Compound; Space group; expt.; Method; Energy of formation [eV per atom]
Na2CuFeO4; P2/m; -; r2SCAN+U; -1.44
Y3BiO7; Cmcm; -; HSE06; -2.81
Heusler TbCu2In; -; -; r2SCAN; -0.38
Li6Fe2O7; P-1; -; r2SCAN+U; -1.90
BeHCl; Immm; -; r2SCAN+rVV10; -0.85
ScZrBi; I4/mmm; -; r2SCAN; -0.57
InSnO2; R-3m; -; r2SCAN; -1.40
Ag3SbO4; P4122; -; HSE06; -0.64
YCoBC; P4/nmm; -; r2SCAN; -0.44
antimony tritelluride (Sb2Te3); R-3m; formation enthalpy -59.05 kJ/mol (powder, 298 K, EMF with glycerol electrolyte); r2SCAN+rVV10; 0.04
SrRhBi2; Cmcm; -; r2SCAN; -0.56
C40 tantalum disilicide; -; formation enthalpy -28 kcal/mol (C40); r2SCAN+rVV10; -0.49